DFT results

Task: estimate the rigid-ion Morse (force field) result for anticotunnite Li₂O (-1.2% biaxial strain in the (001) plane).
Answer: atomic volume 7.6 Å³ per atom
As measured, unstrained Li2O (Fm-3m) has a volume of 8.22 Å³/atom (diffraction).

Q: What does LDA give for trigonal AlGa₄InP₆ in P3m1, #156?
A: The atomic volume is 20.6 Å³ per atom.

Q: What does HSE06 give for orthorhombic CdSr₂AsSb in Cmc2₁, #36 (+1.5% biaxial strain in the (010) plane)?
A: The atomic volume is 32.2 Å³ per atom.

Task: estimate the optB88-vdW result for rhombohedral Al₃PdZr₂ in R-3m, #166 (+3% uniaxial strain along [1-100]).
Answer: atomic volume 18.0 Å³ per atom

Q: What does r2SCAN give for orthorhombic Ga₃Rh₃WV₂Ti₃ in Imm2, #44?
A: The atomic volume is 14.6 Å³ per atom.

Task: estimate the SOGGA result for tetragonal Sn₂HgNiY in I-4m2, #119.
Answer: atomic volume 21.6 Å³ per atom

Task: estimate the PET-MAD-S 1.6 (machine-learned potential) result for orthorhombic V₂Nb₃ in Fmmm, #69.
Answer: atomic volume 16.4 Å³ per atom

Task: estimate the r2SCAN+D3(BJ) result for Sb4O2S2TeSe in Cm.
Answer: atomic volume 23.9 Å³ per atom

Task: estimate the MACE-MPA-0 (machine-learned potential) result for orthorhombic Cu₄Zr₂SiGe₃ in Amm2, #38.
Answer: atomic volume 15.3 Å³ per atom

Q: What does r2SCAN give for orthorhombic MoS₃ in Imma, #74?
A: The atomic volume is 19.3 Å³ per atom.

Q: What does HSE06 give for tetragonal Nb₄N₅ in I4/m, #87 (+1.5% uniaxial strain along [100])?
A: The atomic volume is 11.2 Å³ per atom.
Experimentally, unstrained Nb4N5 (I4/m) has a volume of 11.28 Å³/atom (diffraction).

Task: estimate the PBEsol result for NaBrF2 in P63/mmc (at 12 GPa).
Answer: atomic volume 14.3 Å³ per atom

Task: estimate the PET-OMAD-S (machine-learned potential) result for AlB2-type HfB2 in P6/mmm.
Answer: atomic volume 9.8 Å³ per atom
Experimentally, it has a volume of 9.90 Å³/atom (diffraction).

Task: estimate the EAM (force field) result for Zr4PtAu in P4/mmm (remark: doubtful: it relaxed to a cell whose proportions differ from the given one's by over 8%).
Answer: atomic volume 21.6 Å³ per atom

Task: estimate the PBEsol result for orthorhombic FeCaSrBaO₅ in Imm2, #44 (remark: doubtful).
Answer: atomic volume 13.5 Å³ per atom

Task: estimate the r2SCAN result for cubic Ru₂Si in Fm-3m, #225 (at 12 GPa).
Answer: atomic volume 13.9 Å³ per atom

Q: What does HSE06 give for Ga4PAs2Sb in R3m?
A: The atomic volume is 23.7 Å³ per atom.

Q: What does LDA give for inverse Heusler CoFe₂Si in F-43m, #216?
A: The atomic volume is 10.3 Å³ per atom.

Task: estimate the PET-OMat-S (machine-learned potential) result for tetragonal RuLa₂Ca in P4/mmm, #123.
Answer: atomic volume 32.4 Å³ per atom

Q: What does PBEsol give for monoclinic GaAlPt₄Sc₆ in C2/m, #12?
A: The atomic volume is 18.4 Å³ per atom.

Q: What does PBEsol give for orthorhombic Sn₂S₃Se in Ima2, #46?
A: The atomic volume is 24.0 Å³ per atom.

Q: What does HSE06 give for hexagonal DyCsS₂ in P6₃/mmc, #194?
A: The atomic volume is 29.0 Å³ per atom.

Task: estimate the HSE06 result for tetragonal Pd₃Co in P4/mmm, #123 (-1% biaxial strain in the (001) plane).
Answer: atomic volume 14.4 Å³ per atom

Q: What does LDA give for triclinic GaAlCu₂STe₃ in P1, #1?
A: The atomic volume is 24.0 Å³ per atom.

Q: What does EAM (force field) give for monoclinic Mo₂TiTa in C2/m, #12?
A: The atomic volume is 16.5 Å³ per atom.

Task: estimate the r2SCAN result for monoclinic RuW₂Ta in C2/m, #12.
Answer: atomic volume 15.8 Å³ per atom

Task: estimate the r2SCAN+D3(BJ) result for orthorhombic Mg₂GeO₄ in Imma, #74 (+1% uniaxial strain along [001]).
Answer: atomic volume 10.2 Å³ per atom
In the lab, unstrained Mg2GeO4 (Fd-3m) shows a volume of 10.01 Å³/atom (diffraction).

Task: estimate the MACE-MPA-0 (machine-learned potential) result for Li2H4O2BrI in Pmm2.
Answer: atomic volume 14.9 Å³ per atom

Task: estimate the HSE06 result for Cd2HgMg2S5 in R3m.
Answer: atomic volume 24.5 Å³ per atom

Task: estimate the HSE06 result for orthorhombic V₅Si in Cmmm, #65 (at 4.5 GPa).
Answer: atomic volume 12.6 Å³ per atom

Task: estimate the BLYP+U result for hexagonal CoAuTe₂ in P6₃/mmc, #194.
Answer: atomic volume 27.4 Å³ per atom

Task: estimate the TM result for cubic AlYF₆ in Fm-3m, #225.
Answer: atomic volume 15.7 Å³ per atom